Calculated properties

compound & symmetry & lab value & functional & V/N [Å^3/atom] \\
\hline
cesium bismuth mercury bromide (Cs2BiHgBr6) & Fm-3m, No. 225 & - & r2SCAN+rVV10 & 37.7 \\
orthorhombic silver gallium telluride (AgGaTe$_{2}$) & Ibam & AgGaTe2 (I-42d): volume 29.51 Å³/atom (diffraction) & r2SCAN+rVV10 & 28.3 \\